Computed values

When TiRh (space group P4/mmm) is calculated with PBE+D3, the formation energy is -0.8 eV/atom. Experiment gives TiRh (phase not stated) a formation enthalpy of -143 kJ/mol (calorimetry at 1400 K, high-temperature mixing calorimetry).
When orthorhombic N<sub>3</sub>PZn<sub>2</sub> (space group #36) is calculated with r²SCAN, the lattice constant a is 9.329 Å, the lattice constant b is 5.448 Å and the lattice constant c is 4.931 Å. Measurements on N3PZn2 (Cmc21) find a = 9.378, b = 5.477, c = 4.924 Å (powder X-ray diffraction, on the paper's own axes).
When fluorite uranium(IV) oxide is calculated with optB88-vdW, the formation energy is -3.6 eV/atom. As measured, UO2 (Fm-3m) has a formation enthalpy of -270 kcal/mol (298 K).
We ran r²SCAN+U on rock salt samarium(II) telluride (space group #225) (4f electrons in the valence) and found that its lattice constant a is 6.650 Å. Measurements on SmTe (Fm-3m) find a = 6.594 Å (cubic).